First-principles data

- Ti4InAlC2 [P-6m2]: PBEsol energy of formation -0.75 eV/atom
- PdRu$_3$Si$_4$ [Amm2, No. 38]: MACE-MPA-0 (machine-learned potential) energy of formation -0.47 eV/atom
- GeBiSbS$_4$ [Cm, No. 8]: r²SCAN (remark: doubtful: it includes the strain energy of another functional's geometry) energy of formation -0.25 eV/atom
- TiNbAl$_6$ [C2/m, No. 12]: optB88-vdW energy of formation -0.42 eV/atom
- FeCoC2O6 [P-1]: PBE+U energy of formation -1.74 eV/atom
- Al$_4$As$_3$Sb [Amm2, No. 38]: PBEsol (remark: doubtful: it includes the strain energy of another functional's geometry) energy of formation -0.32 eV/atom
- Au$_4$CuAl$_5$ [P-6m2, No. 187]: MACE-MPA-0 (machine-learned potential) (remark: doubtful: it relaxed to a cell whose proportions differ from the given one's by over 8%) energy of formation -0.23 eV/atom
- SnGe$_3$Br$_8$ [P-6m2, No. 187]: LDA (remark: doubtful: it includes the strain energy of another functional's geometry) energy of formation -0.74 eV/atom
- MoReS$_4$ [R3m, No. 160]: LDA (remark: doubtful: it includes the strain energy of another functional's geometry) energy of formation -0.74 eV/atom
- K5AuCO [R3m]: PBE energy of formation 0.05 eV/atom
- In$_2$TeSe [R3m, No. 160]: r²SCAN+D3(BJ) (remark: doubtful: it includes the strain energy of another functional's geometry) energy of formation -0.53 eV/atom
- B$_3$PAsSb [P3m1, No. 156]: PBEsol energy of formation 0.08 eV/atom
- Pb2BiTaO6 [Pmm2]: rVV10 energy of formation -1.86 eV/atom
- Hg2SnSe2Te [Imm2]: PET-MAD-S 1.6 (machine-learned potential) energy of formation -0.21 eV/atom
- PbCuH$_4$ [P4/mmm, No. 123]: MACE-MPA-0 (machine-learned potential) (remark: doubtful: it relaxed to a cell whose proportions differ from the given one's by over 8%) energy of formation 0.40 eV/atom
- InGa$_2$Al$_2$As$_5$ [Cm, No. 8]: PET-MAD-S 1.6+D3(BJ) (machine-learned potential) energy of formation -0.48 eV/atom
- W$_3$MoSe$_2$Te$_6$ [Pm, No. 6]: rev-vdW-DF2 energy of formation -0.19 eV/atom
- SbTaO$_4$ [Cmmm, No. 65]: PBE (remark: doubtful: it includes the strain energy of another functional's geometry) energy of formation -2.01 eV/atom
- InNa$_3$O$_2$ [Pmmm, No. 47]: PBEsol energy of formation -0.93 eV/atom
- ZnAl$_2$GeO$_6$ [P-3m1, No. 164]: MACE-MPA-0+D3(BJ) (machine-learned potential) energy of formation -2.34 eV/atom
- MnNi4 [I4/mmm]: PBE energy of formation 0.01 eV/atom
- Mo$_3$TiS$_8$ [P-6m2, No. 187]: PET-OMAD-S (machine-learned potential) (remark: doubtful: it includes the strain energy of another functional's geometry) energy of formation -1.03 eV/atom
- Ni$_7$Ru [Im-3m, No. 229]: SevenNet-l3i5 (machine-learned potential) energy of formation 0.13 eV/atom
- Pb$_2$HgS$_2$Se [P3m1, No. 156]: PET-MAD-S 1.6 (machine-learned potential) energy of formation -0.49 eV/atom
- LaRu$_3$Si$_2$ [P6/mmm, No. 191]: PET-MAD-S 1.6 (machine-learned potential) energy of formation -0.67 eV/atom
- CaBiO$_3$ [P2$_1$/c, No. 14]: PBEsol energy of formation -1.94 eV/atom
- baddeleyite-type HfO$_2$: SevenNet-l3i5 (machine-learned potential) energy of formation -3.56 eV/atom; vs measured: formation enthalpy -1145 kJ/mol (298 K, Barin thermochemical tables)
- BaAl$_2$SnO$_6$ [R3, No. 146]: MACE-MPA-0 (machine-learned potential) energy of formation -2.54 eV/atom
- Ba2Hf2N3H3 [P-4m2]: PBE energy of formation -0.92 eV/atom
- VTaSi2 [Pmm2]: AM05 (remark: doubtful: it includes the strain energy of another functional's geometry) energy of formation -0.41 eV/atom
- PrBi$_2$O$_4$Br [P4/mmm, No. 123]: r²SCAN (remark: doubtful: it includes the strain energy of another functional's geometry) energy of formation -2.16 eV/atom
- Sc$_2$ZnSiO$_6$ [P-6m2, No. 187]: RPBE (remark: doubtful: it includes the strain energy of another functional's geometry) energy of formation -2.53 eV/atom